Computed values

When tetragonal CoGaAl₂ intermetallic [P4₂/mnm] is calculated with r²SCAN+rVV10, the volume is 15 Å³ per atom. We ran r²SCAN+rVV10 on monoclinic Sr₅Ag₂Bi₅ intermetallic [C2/m] and found that its shear modulus is 20 GPa and its Young's modulus is 51 GPa. When rhombohedral TiTa₃Re₄ intermetallic [R3̄m] is calculated with DFT (r2SCAN), the volume is 16 Å³ per atom. When monoclinic LiSrCaMg₂AlN₄ [P2₁/m] is calculated with an estimate of Ce³⁺'s light (r²SCAN+U ΔSCF and a learned potential's force constants, scaled to measurement), the estimated energy of Ce³⁺'s 5d-4f emission is 1.70 eV. We ran DFT (r2SCAN) on tetragonal Ca₈Sb₄H₂IBr [I422] and found that its theoretical least direct gap is 0.77 eV. We ran hybrid DFT (HSE06) on monoclinic RbNaLiTlF₆ [P2₁] and found that its theoretical least direct gap is 5.47 eV and its theoretical band gap with spin-orbit coupling is 5.44 eV. When orthorhombic magnesium tungsten nitride Mg₃WN₄ [Pmc2₁] is calculated with r²SCAN+rVV10, the volume is 13 Å³ per atom. When the (221) facet of cubic Mo₃Zn intermetallic [Pm3̄n] is calculated with DFT (r2SCAN), the surface energy is 2.9 J/m². When the (101̄4) facet of rhombohedral PrAlO₃ is calculated with DFT (r2SCAN) (remark: 4f levels left out), the ionization potential is 6.6 eV. When SbAsPCl13 [Cmc21] is calculated with r²SCAN+rVV10, the formation energy is -0.9 eV per atom. When YPtNbO6 [Pna21] is calculated with hybrid DFT (HSE06), the theoretical least direct gap is 2.84 eV. When the (110) facet of cubic Sc₂OsGa intermetallic [Fm3̄m] is calculated with DFT (r2SCAN), the surface energy is 1.6 J/m². When monoclinic iron gallium oxide FeGa₃O₆ [P2₁/m] is calculated with r²SCAN+U, the shear modulus is 76 GPa and the Young's modulus is 200 GPa. We ran DFT (r2SCAN) on orthorhombic aluminum tungsten nitride Al₂W₃N₆ [Cmcm] and found that its formation energy is -0.9 eV per atom. We ran DFT (r2SCAN) on monoclinic sodium copper titanium oxide Na₅Cu₃Ti₄O₁₂ [C2/m] and found that its net magnetic moment is 0.0 μB per atom. We ran DFT (r2SCAN) on trigonal barium niobium oxide Ba₈Nb₇O₂₄ [P3m1] (remark: the magnetic order is undecided) and found that its net magnetic moment is 0.0 μB per atom.